Calculated properties

Compound  Space group  Case  Method  Remark  Result  experiment
C14 Laves phase NbFe₂  -  (101̄2)-oriented surface  r²SCAN  -  γ_surf 2.77 J m-2  -
Cu3AsS4  I-42m  -  HSE06  -  calculated min. direct gap 0.87 eV  band gap = 1.2 eV
TiIn₂Ge  #59  -  r²SCAN  -  density 6.77 g cm⁻³; cohesive energy per atom 3.62 eV atom⁻¹; DOS at EF 0.46 per eV per atom  -
NaInSb  P-3m1  (01-11) surface  r²SCAN+rVV10  -  γ_surf 0.37 J m-2  -
CaScCCl  #186  (101̄1)-oriented surface  r²SCAN  may be polar  γ_surf 1.05 J m-2  -
TaCoB₂  #63  -  r²SCAN  -  magnetic moment per atom 0.00 μB/atom  -
BiCrBPTe₆  #4  -  r²SCAN+rVV10  -  density 6.35 g cm⁻³; energy above the convex hull of competing phases 143 meV per atom; cohesive energy per atom 3.25 eV atom⁻¹; DOS at EF 0.11 per eV per atom  -
GaNbTe₃  #5  -  r²SCAN+rVV10  -  atomic volume 29.4 A^3/atom  -
Fe₁₈C₅  #149  -  r²SCAN with spin-orbit coupling in second variation  -  orbital moment mL of the most magnetic atom calculated with r²SCAN 0.063 μ_B  -
Fe2GaGe  P4/mmm  -  r²SCAN  -  formation energy 0.11 eV atom⁻¹  -
Cr₃TeSe₂  #166  -  PBEsol+DMFT at 600 K with a fixed double counting, paramagnetic  -  charge gap of the paramagnetic DMFT solution 0.0 eV; maximum DMFT instantaneous local moment √⟨m_z²⟩ 4.19 μ_B; largest dynamically screened local magnetic moment along a single axis in the paramagnetic phase (DMFT) 4.07 μ_B  -
PdRu₂O₄  #14  -  r²SCAN  -  maximum magnetic moment on an individual atom 0.95 μ_B; μ_0M_s 0.00 T; magnitude of the spin polarization at the Fermi level 0.00 %; E(lowest non-FM order) − E(FM) -46 meV per magnetic atom  -
MgGeO₃ (magnesium metagermanate)  #12  -  r²SCAN  -  formation energy -2.34 eV atom⁻¹  MgGeO3 (phase not stated): formation enthalpy = -1208.3 kJ/mol, or -2.5046 eV/atom (298 K)
Rb4NaGeO3(NH)(NH2)  P-1  -  r²SCAN  -  formation energy -1.04 eV atom⁻¹  -
Rb₆BaI₈  #225  -  r²SCAN  -  atomic volume 54.2 A^3/atom  -
Si₃BP₅  #1  -  r²SCAN+rVV10  -  calculated electronic band gap 0.77 eV  -